r²SCAN+D3(BJ) run on ScOF (scandium oxyfluoride) [Pmmn] (remark: doubtful) finished: hole effective mass (harmonic mean over directions) = 1.453 m_e
PET-OMat-S (machine-learned potential) run on CuAsS [Pbcn] (remark: without LO-TO splitting) finished: highest Γ-point phonon frequency = 350 cm⁻¹
DFT (PBEsol) run on Sn8PdAgNi4 [C2/m], (001) in-plane biaxial strain of -3%, no out-of-plane cell relaxation finished: density of states N(E) averaged over approximately E_F ± 0.4 eV = 0.323 states/eV per atom, strain energy per atom = 28.56 meV atom⁻¹, mean in-plane stress σ_∥ (positive = tensile) = -8.580 GPa
DFT (r2SCAN) run on Sn4PdNiOs2Ta4 [I-4], biaxial ε_∥ = +1.5%, (001) plane finished: strain energy per atom = 7.434 meV atom⁻¹, mean in-plane stress σ_∥ (positive = tensile) = 4.017 GPa
HISS run on MnAu2Ag6 [P-1], +2% uniaxial strain along [100] finished: magnetic moment = 0.52 Bohr magnetons per atom
DFT-LDA run on CuRuP [F-43m] finished: average volume per atom = 12.9 A^3/atom
HSE06+D3 run on SO2 (sulfur dioxide) [Aea2], uniaxial strain ∥ [010]: -2% finished: electron band mass = 2.73 m_e
r²SCAN+D3(BJ) run on C22H24S2 [P-1] finished: average volume per atom = 9.1 A^3/atom; vs observed: volume = 9.79 Å³/atom (300 K, diffraction)